Computed values

Formula; Symmetry; Case; Method; Remark; Result; measured
In2Ga2Al2Sb5As; #6; -; r2SCAN; -; "D_calc 5.105 g/cm3; nearest-neighbor distance averaged over all atoms 2.634 Å; a-axis lattice constant 7.621 Å; b-axis length 4.395 Å; unit-cell edge length c 10.75 Å; conventional unit-cell parameter β 90.03 degrees"; -
wurtzite aluminium antimonide; -; -; PET-OMat-S (machine-learned potential); -; volume 30.2 Å3/atom; AlSb (F-43m): volume 28.86 Å³/atom (diffraction)
α-mercury diiodide; #137; freestanding sheet, 5-layer slab; PBE+D3(BJ); -; valence band maximum below the vacuum level 5.93 eV; -
PtBi2 (platinum dibismuthide); #139; (100) face, 6.8 Å thick; PBEsol; -; N(E) within ~0.2 eV of EF 0.557 states/eV per atom; -
Hf2TiCN2; #156; -; PBEsol; -; N(E) within ~0.4 eV of EF 0.284 states/eV per atom; -
SnPbSi4C3Ge3; #8; -; PBEsol; -; formation energy 0.53 eV per atom; -
VCoSb; #216; Mo_{V}, site fraction 1/8; PBEsol; -; "a-axis lattice constant 5.763 Å; avg. dopant–NN distance (4 neighbors) 2.457 Å; atomic volume change ΔΩ/Ω0 0.855 %"; -
ScBi2FeO6; #146; neutral Va_{Bi} (site 1 of 2), calculated in a cell of 30 atoms; PBE; -; "mean outward displacement of first-shell atoms from the defect site 0.203 Å; largest displacement magnitude among host-lattice atoms 0.288 Å"; -
In2GaAlO6; #146; -; PBE; -; formation energy -1.94 eV per atom; -
rhombohedral Sb; R-3m; -; PBEsol; -; "a-axis lattice constant 4.324 Å; unit-cell edge length c 11.03 Å"; a = 4.307, c = 11.273 Å (trigonal)
TiSi (titanium monosilicide); -; slab model of the (001) surface, ≈10-Å-thick layer; PBEsol; -; "a-axis lattice constant 3.621 Å; b-axis length 6.456 Å; nearest-neighbor distance averaged over all atoms 2.448 Å; vertical height h between the lowest and highest atoms 9.114 Å"; -
ZrSiO4; I41/amd; -; PBEsol; -; highest Γ-point phonon frequency of the simulation cell 1003 cm-1; -
YSc2Al2N5; #12; -; PBE; -; "a-axis lattice constant 10.38 Å; b-axis length 3.113 Å; unit-cell edge length c 7.732 Å; D_calc 4.549 g/cm3; nearest-neighbor distance averaged over all atoms 2.143 Å; average nearest-neighbor distance around Y (CN = 6) 2.338 Å"; -
GaAl4As5; #82; -; PBE; doubtful; electron band mass 0.32 m0; -
WMo2Ge4Si2; #12; -; SevenNet-l3i5 (machine-learned potential); without LO-TO splitting; top zone-centre optical mode 384 cm-1; -
In2TeSe; #8; -; PBE+D3(BJ); -; "a-axis lattice constant 17.33 Å; b-axis length 4.184 Å; unit-cell edge length c 7.238 Å; D_calc 5.588 g/cm3; nearest-neighbor distance averaged over all atoms 2.715 Å; conventional unit-cell parameter β 98.82 degrees"; -
WC-type niobium(III) nitride; -; -; r2SCAN; -; "a-axis lattice constant 2.953 Å; unit-cell edge length c 2.877 Å; D_calc 8.175 g/cm3; nearest-neighbor distance averaged over all atoms 2.230 Å; average nearest-neighbor distance around Nb (CN = 6) 2.230 Å"; "a = 2.95, c = 2.772 Å (WC type, N-deficient, NbN0.80-NbN0.90); NbN (phase not stated): density 8.4 g/cm³ (298 K)"
hexagonal WC; P-6m2; (11-20) surface, 5.8 Å film; PBE; -; workfunction 4.65 eV; WC (P-6m2): work function 3.6 eV (298 K)
rutile-type manganous fluoride; -; (001) face, 5.0 Å thick; CHGNet 0.3.0 (machine-learned potential); not the ground state; specific surface energy 0.55 J/m^2; -
ScTiCo4; F-43m; neutral Ti vacancy, 24-atom cell; PBEsol; -; "N(E) within ~0.4 eV of EF 1.318 states/eV per atom; electron spin polarization in an energy window around EF -35.45 %; total spin moment per cell 11.89 μ_B; largest local magnetic moment (spin contribution) 1.095 μ_B"; -
Ti3CN2; #139; (001) face, 19.1 Å thick; PBEsol; -; specific surface energy 1.33 J/m^2; -
η-AuSn4; #68; (001) face, 6.7 Å thick; PBE; -; "nearest-neighbor distance averaged over all atoms 2.736 Å; slab thickness between the outermost nuclei 4.899 Å; smallest interatomic separation 2.722 Å"; -
Cd3Hg3S3TeSe2; #157; -; PET-OMAD-S+D3(BJ) (machine-learned potential); -; "Voigt–Reuss–Hill shear modulus 12.62 GPa; Hill Young's modulus EH 35.26 GPa; highest Γ-point phonon frequency of the simulation cell 278.9 cm-1; E_mix (ref. CdHgSSe and CdHgSTe, both P3m1) -1.292 meV per atom"; -
Ti3Se4; #176; (0001) face, 3.6 Å thick; LDA; -; N(E) within ~0.2 eV of EF 0.878 states/eV per atom; -